Crystal	Symmetry	System	Theory	Remark	Work function φ [eV]	experiment
Ag	-	(0001) slab, ≈10 Å thick, Ag → In substitution at the outermost Ag sites	DFT (PBEsol)	doubtful	3.92	-
L12 AlFe₃	Pm-3m	(111)-oriented surface, d_slab = 6.2 Å	DFT (PBE)	-	4.86	-
monoclinic FeTi₂S₄ (iron titanium sulfide)	C2/m	(001)-oriented surface, d_slab = 10.0 Å	DFT-LDA	doubtful	5.22	-
trigonal CuZnS₂ (copper zinc sulfide)	P3m1	(11-20)-oriented surface, d_slab = 3.7 Å	DFT (PBE)	-	6.00	-
FeB-type TiSi	Pnma	(100) surface, 12.9 Å film	optB86b-vdW	-	3.16	-
HfTa2Si6	C222	(001) surface, 13.3 Å film	DFT (PBEsol)	-	4.25	-
NbC	P63/mmc	(10-10) surface, 10.8 Å film	DFT (PBE)	-	3.54	NbC (Fm-3m): work function 3.8 eV
ZrTiGe2Si2	C2	(100) surface, 8.7 Å film	DFT-LDA	-	4.30	-
monoclinic ordered Ta₀.₅Nb₀.₅C	C2/m	(100)-oriented surface, d_slab = 11.1 Å	RPBE	-	3.30	-
PdNb2S3Se3	-	neutral Nb vacancy (next to 4 S and 3 Se) in a sheet, 27-atom cell	r2SCAN meta-GGA	doubtful	5.19	-
tetragonal LaNiSi (lanthanum nickel silicide)	I4₁md	(110)-oriented surface, d_slab = 7.4 Å	PW91	-	3.02	-
monoclinic IrTe₂ (iridium telluride)	C2/m	(100)-oriented surface, d_slab = 10.0 Å	DFT (PBEsol)	-	4.76	IrTe2 (P-3m1): work function 5.3 eV (single crystal, (001) face, 298 K, photoemission secondary-electron edge)
hexagonal NiAl intermetallic	P6/mmm	(10-11)-oriented surface, d_slab = 10.5 Å	DFT (PBE)	-	4.08	NiAl (Pm-3m): work function 4.8 eV (single crystal, (110) face)
monoclinic GaTaTe₄ (gallium tantalum telluride)	P2/m	ultrathin sheet, 2 monolayers	PBE+D3(BJ)	-	4.81	-
ZrN	P63/mmc	(10-10) surface, 11.0 Å film	rev-vdW-DF2	-	4.19	ZrN (Fm-3m): work function 3.9 eV
tetragonal CoGa₂ intermetallic	P4/mmm	(001)-oriented surface, d_slab = 5.7 Å	vdW-DF-cx	-	4.25	-